Computed values

## La2ZnO4 (Pnma)
the study of doping limits (r²SCAN, against HSE06's band edges) results
n-type dopability limit below the conduction-band minimum (CBM): 0.91 eV
lowest Fermi level attainable by p-type doping, referenced to the VBM: 1.10 eV

## HfSi2O6 (C2/c), Cl(i) center
r2SCAN results
single-atom chlorine binding energy in the host: -2.26 eV
change in cell volume induced by one extra chlorine atom: 13.6 Å^3
ΔM_tot of the cell on adding one Cl atom: 1 μ_B

## Pb (elemental lead) (Fm-3m), (110) surface
r²SCAN+rVV10 results
surface formation energy: 0.51 J m-2
observed: Pb (Fm-3m): mean surface energy 0.56 J/m² (generally measured just below melting point)

## Hf3ZrN3 (I-43m)
r2SCAN results
density: 11.86 g/cm^3
decomposition energy ΔEd (compound minus competing phases): 68 meV/atom
cohesion energy: 7.24 eV/atom
density of states at the Fermi energy: 0.45 per eV per atom

## Sm3Ni6Sb5 (Pmmn)
r2SCAN results
volume: 19.1 A^3/atom

## chalcopyrite AgInSe2 (I-42d)
HSE06+D3 results
volume: 26.9 A^3/atom
observed: volume 27.00 Å³/atom (diffraction)

## Pt15Sc16WO56 (R-3m)
r2SCAN results
total magnetic moment per atom: 0.00 μB/atom

## YPt5Si (111) (P4/mmm)
r2SCAN results
E_vac − EF: 4.58 eV